{"compound": "SiIn", "space_group": "I-4m2", "system": "1.5 GPa", "method": "PW91", "cell volume per atom [Å³/atom]": 22}
{"compound": "Sn2S3Se", "space_group": "Pm", "system": "(100) plane strained biaxially by +2%", "method": "LDA", "cell volume per atom [Å³/atom]": 23}
{"compound": "Na3Mn2O4", "space_group": "Fddd", "method": "PBE+U", "cell volume per atom [Å³/atom]": 15}
{"compound": "YSi2TaO8", "space_group": "I-4m2", "system": "under uniaxial strain of -1% in the [100] direction", "method": "GGA-PBE", "cell volume per atom [Å³/atom]": 11}
{"compound": "Hf2TiC3", "space_group": "I4/mmm", "method": "optB86b-vdW", "cell volume per atom [Å³/atom]": 12}
{"compound": "SnZn3O4", "space_group": "P4/mmm", "method": "r²SCAN", "cell volume per atom [Å³/atom]": 12}
{"compound": "WGe2 (tungsten digermanide)", "space_group": "I4/mmm", "method": "PBE+D3(BJ)", "cell volume per atom [Å³/atom]": 15}
{"compound": "ε-iron monosilicide", "method": "SevenNet-l3i5 (machine-learned potential)", "cell volume per atom [Å³/atom]": 11}
{"compound": "Heusler TiCo2Sn", "space_group": "Fm-3m", "method": "r²SCAN", "cell volume per atom [Å³/atom]": 14, "expt.": "volume 13.96 Å³/atom (diffraction)"}
{"compound": "Zr3SiO8", "space_group": "Immm", "method": "revPBE", "cell volume per atom [Å³/atom]": 12}
{"compound": "Cs4PbSnSe6", "space_group": "Cm", "system": "+2% biaxial strain in the (001) plane", "method": "PET-OMat-S (machine-learned potential)", "cell volume per atom [Å³/atom]": 45}
{"compound": "KNa3Co4F12", "space_group": "Pm", "method": "PBE+U", "cell volume per atom [Å³/atom]": 13}